DFT results

compound; symmetry; case; experiment; functional; bulk modulus [GPa]
Na₂LaNdO₄; I4̄m2; -; -; MACE-MPA-0 (machine-learned potential); 87
YLuSi2O7; C2; -; -; MACE-MPA-0+D3(BJ) (machine-learned potential); 144
NaZnP; P6₃mc; -; -; PBEsol; 42
Ge5Si9; R3m; -; -; PBEsol; 85
RuBiFe₂O₆; R3; -; -; MACE-MPA-0 (machine-learned potential); 111
Cu6SbAsS8; Pm; -; -; PET-OMAD-S (machine-learned potential); 79
Al₅B₂P₇; R3m; -; -; PET-OMAD-S (machine-learned potential); 95
B₆N₅P; R3; -; -; PBEsol; 317
LaGa2N3; P-3m1; -; -; PBEsol; 162
Cs₂AgAlI₆; P4/mmm; -; -; PET-OMAD-S (machine-learned potential); 20
HfSi5N8; R-3m; -; -; PBEsol; 269
Ba₂CaSn₃O₉; P4/mmm; -; -; rigid-ion Morse (force field); 155
CrTiN2; P4/mmm; on the lattice of CrZrN2; -; PBE; 115
SO₂; P4₃2₁2; -; -; PET-OMAD-S (machine-learned potential); 4
BaHF; F4̄3m; -; -; LAK; 46
HfCoPtSi₂; I4̄m2; -; -; SevenNet-0 (machine-learned potential); 218
Ti₃CoSi₈; Pm3̄m; -; -; PBEsol; 107
dhcp Al; -; P63/mmc symmetry prior to optimization; Al (Fm-3m): bulk modulus = 70 GPa (typical value); PBEsol; 82
Na2Li2SSe; R3m; -; -; PBEsol; 32
Sc₂GeSiO₇; Cm; -; -; MACE-MPA-0 (machine-learned potential); 148
K3CuCr2O8; P-3m1; -; -; PET-OMat-S+D3(BJ) (machine-learned potential); 49
ordered Sc₀.₄In₀.₄Al₀.₂N; R3m; -; -; MACE-MPA-0 (machine-learned potential); 189
cubic SrTiO₃; Pm3̄m; -; bulk modulus = 177 GPa (cubic perovskite, resonant ultrasound spectroscopy); rigid-ion Morse (force field); 169
Hf₃MoC₄; Pm3̄m; -; -; r2SCAN; 274
Al₂NP; P3m1; -; -; LDA; 119
ordered Ga₀.₅Al₀.₅As₀.₅Sb₀.₅; P3m1; -; -; PW91; 53
In₂GaSb₃; Cm; -; -; MACE-MPA-0 (machine-learned potential); 43
InGa₂PAs₂; P3m1; -; -; PBE; 59
ordered Cd₀.₅Zn₀.₅S₀.₃₇₅Te₀.₆₂₅; P3m1; -; -; MACE-MPA-0 (machine-learned potential); 41
B1 CdTe; -; -; bulk modulus = 68.7 GPa (6-coordinate, high-pressure phase); vdW-DF-cx; 59
Co₂Ni₂Ag; R3̄m; -; -; PET-OMat-S (machine-learned potential); 163
Mn₂Co₃Pd₃; P4̄m2; -; -; MACE-MPA-0 (machine-learned potential); 157